DFT results

1. triclinic C18H10Cl2O2Te2 (P-1): LDA computed minimum direct band gap 0.886 eV
2. triclinic C6H4F8N2O6 (P-1), +1.6% equibiaxial strain in (100): evGW@r2SCAN computed minimum direct band gap 10.57 eV
3. LiBa2CuAs2 (P-6m2), on the lattice of LiBa2CuP2: GW (G₀W₀@HSE06) computed minimum direct band gap 1.055 eV
4. rhombohedral InScS2 (R3m): TPSSh computed minimum direct band gap 2.002 eV
5. gamma-GaSe (R3m), +1.5% uniaxial strain along [11-20], other dimensions held: r2SCAN+D3(BJ) computed minimum direct band gap 1.271 eV; vs observed: unstrained GaSe (R3m): band gap 2.0 eV
6. tetragonal In2Zn5O8 (I-4m2): HSE06 computed minimum direct band gap 1.768 eV; vs observed: In2Zn5O8 (R-3m): optical gap 3.12 eV (film, optical absorption)
7. HfPd2Se6 (C2/m), +1% biaxial strain in the (010) plane: r2SCAN+rVV10 (remark: doubtful: the gap is so narrow that the bands may be crossed or inverted) computed minimum direct band gap 0.649 eV
8. orthorhombic ZnMg3CsNAs2 (Pmm2): HSE06 computed minimum direct band gap 0.784 eV